Computed values

Crystal	Symmetry	System	Method	Volume [Å³/atom]	observed
Nd2O2Se	#164	-	PET-OMat-S (machine-learned potential)	20	volume 19.12 Å³/atom (diffraction)
Hg2Zn3SeTe4	#44	-	PET-OMat-S (machine-learned potential)	31	-
Sc2AgTiN4	P-6m2	-1% biaxial strain in the (0001) plane	PET-OMAD-S (machine-learned potential)	13	-
Cu2CdSnO4	P-3m1	-	GGA-PBEsol	14	-
GeTiO3	#148	-	rev-vdW-DF2	14	-
scheelite-type CaMoO4	-	-	GGA-PBE	13	volume 12.98 Å³/atom (diffraction)
ordered Mg0.25Zn0.75O	#215	-	GGA-PBEsol	12	-
Tl2GeCl3I3	#160	(0001)-plane biaxial strain: +1.5%	rev-vdW-DF2	33	-
D023 ZrAl3	#139	at p = 2 GPa	PET-OMat-S (machine-learned potential)	17	ZrAl3 (I4/mmm) at ambient pressure: volume 17.28 Å³/atom (diffraction)
NaNbO3	#38	-	GGA-PBEsol	12	NaNbO3 (Pbcm): volume 11.92 Å³/atom (diffraction)
ordered Ge0.3Si0.7	#44	-	GFN1-xTB (tight binding)	23	-
SnWO5	#6	ε_[100] = -1.2%, uniaxial	GGA-PBE	14	-
MnPtAgGe	#216	-	GGA-PBEsol	15	-
HfZrCuP	P21/m	-	GGA-PBE	17	-
Hf3Nb2N5	#166	at p = 3 GPa	PET-OMAD-S (machine-learned potential)	11	-
SrPbSn2O6	#121	-	GGA-PBEsol	13	-
δ-TaN	-	-	GGA-PBE	11	TaN (P6/mmm): volume 11.28 Å³/atom (diffraction)
Pt3NiAl4	#146	(0001)-plane biaxial strain: -2.4%	MACE-MPA-0 (machine-learned potential)	14	-
Zr7P4O8	#2	ε_[010] = +1.5%, uniaxial	r²SCAN	16	-
Pb3HfTi2O9	#8	-	SevenNet-l3i5+D3(BJ) (machine-learned potential)	13	-
LiCu5	P6/mmm	-	SCAN	13	-
AsFeO3	#160	-	GGA-PBE	13	-
NbTi2TaGe4	#47	at p = 16 GPa	r²SCAN	15	-
HfNbN2	Imma	-	r²SCAN	11	-
cubic perovskite BiAlO3	#221	at p = 8 GPa	GGA-PBEsol	10	-
BaZnF2Cl2	R-3m	-	GGA-PBE	25	-
hexagonal La2O3	#164	ε_[1-100] = -1.5%, uniaxial	LDA	16	unstrained La2O3 (Ia-3): volume 18.62 Å³/atom (diffraction)
one-dimensional long-period superstructure PdCu3	#123	-	MACE-MPA-0 (machine-learned potential)	13	PdCu3 (P4mm): volume 12.61 Å³/atom (diffraction)
Ge4TeSe3	R3m	at 8 GPa	GGA-PBEsol	20	-
TiMoS4	#187	(0001)-plane biaxial strain: -1.5%	r2SCAN+D3(BJ)	18	-
AgGa2	P4/mmm	-	PET-OMat-S (machine-learned potential)	19	-
FeCo2PtB4	#6	-	PET-OMat-S (machine-learned potential)	9	-